Calculated properties

Ge$_{5}$SSe$_{2}$Te$_{2}$ (Cm) / PBEsol / harmonic average of the effective mass of holes over crystal directions 0.087 m0
wurtzite InSb / PBE (remark: without LO-TO splitting) / highest phonon wavenumber at q = 0 (without LO–TO splitting) 166 cm-1; vs observed: InSb (zincblende, F-43m): highest zone-centre phonon = 179.6 cm⁻¹ (300 K, polarized micro-Raman)
LuF3 (P-3c1), +3.6% uniaxial strain along [0001], other dimensions held / HSE06@PBE / calculated minimum direct energy gap 10.33 eV
NiCuAl2 (P4/mmm) / PBEsol (remark: without LO-TO splitting) / highest phonon wavenumber at q = 0 (without LO–TO splitting) 350 cm-1
AgCuCr2Se4 (Cm) / LDA / maximum local spin moment 2.841 Bohr magnetons
MgZn$_{3}$Te$_{4}$ (Amm2), (001) plane strained biaxially by -0.75% / r²SCAN / maximum first-shell Zn–neighbour separation r$_{max}$ 2.680 Å / ε$_{⊥}$ (normal to the (001) plane) 0.843 %
AlCd2InO5 (P63/mmc) / PBEsol (remark: doubtful: the gap is so narrow that the bands may be inverted) / electron effective mass m* 0.10 m0
wurtzite ZnO (P63mc) / MS2 / calculated minimum direct energy gap 0.750 eV; vs observed: band gap = 3.2 eV (300 K)
Zr5C3Si2 (R-3m), at 6 GPa / LDA / relative volume change -3.102 %
Fe3TlTe3 (P63/m) / SevenNet-l3i5 (machine-learned potential) / cell volume per atom 23.7 A^3/atom; vs observed: volume = 22.84 Å³/atom (diffraction)
RuCo$_{5}$ (C2/m) / r²SCAN / total magnetic moment per atom 1.65 μB/atom
HfZr$_{3}$O$_{8}$ (P-42m), (001) plane strained biaxially by +1% / PBEsol (remark: without LO-TO splitting) / highest phonon wavenumber at q = 0 (without LO–TO splitting) 692 cm-1
Ag$_{11}$CuSn$_{4}$ (Pm), (001) plane strained biaxially by -3% / PBE / lattice parameter a 5.061 Å / lattice constant b 4.651 Å / unit-cell edge length c 12.77 Å / mass density 9.525 g/cm³ / mean nearest-neighbor separation 2.899 Å / d$_{min}$(Ag–first shell) 2.847 Å
Pd$_{3}$AuCuSn (P3m1) / PBE / mass density 11.94 g/cm³ / mean nearest-neighbor separation 2.699 Å / lattice parameter a 4.485 Å / unit-cell edge length c 5.576 Å / mean distance between the copper site and the 11 closest atoms 2.838 Å
Mg3ZnO4 (Imm2), -2% uniaxial strain along [100] / PBE / wavenumber of the lowest-lying optical phonon at the Brillouin zone centre (negative if imaginary) 157.7 cm-1 / average high-frequency dielectric constant 3.343 / isotropically averaged refractive index n(λ → ∞) 1.828
Mo$_{2}$Se$_{3}$Te (P3m1) / PET-OMAD-S+D3(BJ) (machine-learned potential) / wavenumber of the lowest-lying optical phonon at the Brillouin zone centre (negative if imaginary) 33.52 cm-1
antiperovskite Na$_{3}$OCl / PBEsol+D3(BJ) / electron effective mass m* 0.35 m0
GaIn2 (P-3m1) / PW91 / cell volume per atom 24.7 A^3/atom
Sc$_{2}$InAlN$_{4}$ (P2/m) / MACE-MPA-0+D3(BJ) (machine-learned potential) / wavenumber of the lowest-lying optical phonon at the Brillouin zone centre (negative if imaginary) 140.9 cm-1
TaSiC$_{2}$ (P6$_{3}$mc) / PBE / N(E) within ~0.2 eV of E$_{F}$ 0.350 states/eV per atom
MnFe$_{2}$Pt (Pmm2), +3% strain along [010], no Poisson relaxation / PBE / total magnetic moment per atom 2.36 μB/atom
ScGa3O6 (R3), +1.5% uniaxial strain along [11-20] / GFN1-xTB (tight binding) / energy relative to the unstrained structure 0.916 meV/atom / longitudinal stress in uniaxial tension (+) or compression (−) 1.946 GPa
Sn$_{3}$CGe$_{2}$ (P3m1) / LDA (remark: doubtful) / N(E) within ~0.2 eV of E$_{F}$ 0.134 states/eV per atom
Ga$_{5}$BP$_{6}$ (Cm) / r²SCAN / heat of formation -0.44 eV atom⁻¹